Calculated properties

DFT (PBE) gives tetragonal molybdenum disilicide (-0.75% equibiaxial strain in (110)) a lowest optical phonon at the zone centre (negative if imaginary) of 264.2 cm⁻¹.
DFT-LDA gives Ti (P6/mmm) (+0.8% biaxial strain in the (11-20) plane) a volume of 16.0 Å³/atom. Experimentally, unstrained Ti (P63/mmc) has a volume of 17.64 Å³/atom (diffraction).
DFT (PBE) gives HfVS4 (C2/m) (spins alternating (010) planes) a magnetic moment of 0.00 μB/atom.
DFT (r2SCAN) gives a freestanding sheet of PbHgSe2 (biaxial in-plane strain ε = +1.5%) a mean distance to the nearest neighbour of 2.725 Å, a height between the outermost atoms of 5.070 Å, a shortest distance from Hg to its first shell of neighbours of 2.595 Å and a longest distance from Hg to its first shell of neighbours of 2.595 Å.
hybrid DFT (HSE06) predicts that CdHgTe2 (R3m) has a calculated smallest direct gap of 0.445 eV.
DFT (PBE) predicts that tetragonal Pb2Sn2Se3S (I4/mmm) (pressure: 1 GPa) has a volume of 27.7 Å³/atom.
DFT (PBEsol) gives Ge3C (P-4m2) a volume of 16.8 Å³/atom.
DFT-LDA predicts that CuSn2ZnO4 (P4mm) (at 8 GPa) has a density of states within about 0.2 eV of the Fermi level of 0.215 states/eV per atom.
DFT (PBEsol) gives trigonal GaBNSb (P3m1) a density of 5.987 g/cm³, a mean distance to the nearest neighbour of 1.856 Å, a lattice constant a of 3.447 Å, a lattice constant c of 5.832 Å and a mean distance from the Sb site to its 3 nearest neighbours of 2.234 Å.
PET-MAD-S 1.6 (machine-learned potential) gives TiSi (Cmmm) (+0.8% uniaxial strain along [001]) a volume of 14.5 Å³/atom.
DFT-LDA gives alpha-alane (aluminium hydride) (+2% uniaxial deformation along [0001], cell otherwise fixed) an electron effective mass of 0.30 m_e.
DFT (PBE) predicts that tetragonal TiNi2AuZn2 (P4mm) ((100) biaxial strain, ε_∥ = -2.4%, ε_⊥ = 0) has a mean distance to the nearest neighbour of 2.528 Å, a shortest distance from Ti to its first shell of neighbours of 2.540 Å and a longest distance from Ti to its first shell of neighbours of 2.956 Å.
DFT (PBE) gives monoclinic ZrO2 (P21/c) a lattice constant a of 5.190 Å, a lattice constant b of 5.243 Å, a lattice constant c of 5.379 Å, a density of 5.673 g/cm³, a mean distance to the nearest neighbour of 2.094 Å and a β of the conventional cell of 99.68 °. Experiment gives ZrO2 (P21/c) a = 5.151, b = 5.212, c = 5.317 Å (high-resolution neutron powder diffraction, on the paper's own axes) and a density of 5.65 g/cm³ (monoclinic).
MACE-MPA-0 (machine-learned potential) gives orthorhombic Hf4TiC5 (Immm) a lowest optical phonon at the zone centre (negative if imaginary) of 120.0 cm⁻¹.
RPBE gives Pb5S3Se2 (R-3m) (+1.5% biaxial strain in the (0001) plane) a volume of 29.5 Å³/atom.
PBE+U gives Cs2VW3O12 (Cm) a magnetic moment of 0.06 μB/atom.
DFT (PBE) predicts that tetragonal NdAlGe (I4_1md) has a magnetic moment of 1.16 μB/atom. As measured, NdAlGe (I41md) has a saturation moment per atom of 0.9367 μB (tetragonal LaPtSi type, 1.8 K, high-field magnetisation).
PET-OMAD-S (machine-learned potential) gives monoclinic MgGaTe2I (P2/m) (remark: without LO-TO splitting) a highest zone-center phonon of 253 cm-1.
DFT (PBE) gives a freestanding sheet of Al2SeS (biaxial in-plane strain ε = -1%) a lowest optical phonon at the zone centre (negative if imaginary) of 70.65 cm⁻¹.
MACE-MPA-0 (machine-learned potential) gives tetragonal Pb2SeTe (P4mm) (under uniaxial strain of +0.5% in the [001] direction) a lowest optical phonon at the zone centre (negative if imaginary) of -39.98 cm⁻¹.
GW (G₀W₀@PBE) predicts that cubic beryllia (F-43m) (+0.8% equibiaxial strain in (111)) has a calculated band gap of 9.26 eV. As measured, unstrained BeO (P63mc) has a band gap of 10.6 eV.
PET-OMat-S (machine-learned potential) predicts that AlB2-type VB2 (P6/mmm) has an elastic constant C44 of 210.9 GPa, a Poisson's ratio (Hill average) of 0.170, a longitudinal speed of sound in a polycrystal of 10.70 km/s, a transverse speed of sound in a polycrystal of 6.748 km/s and an elastic Debye temperature of 1112 K. In experiments on it, the Debye temperature is 810 K (calorimetric, low temperature, acoustic modes only convention, low-temperature heat capacity).
DFT (PBE) gives Au (Fm-3m) an elastic constant C44 of 27.95 GPa. Experimentally, it has a C44 of 42 GPa (cubic, single crystal, 296.5 K).
DFT (PBEsol) gives LiSi2C4 (Amm2) a density of states within about 0.2 eV of the Fermi level of 0.183 states/eV per atom.
PET-OMAD-S (machine-learned potential) predicts that rhombohedral lithium thioantimonite (R3c) has a formation energy of -0.97 eV/atom.
DFT (PBE) predicts that tetragonal vanadium dioxide (I4_1/amd) has a density of states within about 0.2 eV of the Fermi level of 0.671 states/eV per atom, a spin polarisation near the Fermi level of 98.92 % and a largest spin moment on one atom of 1.081 μB.
PET-OMat-S (machine-learned potential) predicts that TiGe (F-43m) has a volume of 25.0 Å³/atom.
LDA (VWN) gives KScO2 (R-3m) (+0.8% biaxial strain in the (0001) plane) a calculated band gap of 3.50 eV.
PBE+U gives orthorhombic KCaCrO3 (Cmce) a lattice constant a of 5.603 Å, a lattice constant b of 11.07 Å and a lattice constant c of 11.91 Å.
DFT-LDA predicts that monoclinic MnNiP2S6 (C2) (remark: without LO-TO splitting) has a highest zone-center phonon of 548 cm-1.
DFT (r2SCAN) predicts that stannite CuZn2GaS4 (under uniaxial strain of +1% in the [001] direction) has a lowest optical phonon at the zone centre (negative if imaginary) of 87.76 cm⁻¹, a mean electronic relative permittivity of 6.303 and a long-wavelength refractive index (mean over directions) of 2.511.
DFT-LDA gives orthorhombic SnSi3 (Fmm2) a volume of 23.8 Å³/atom.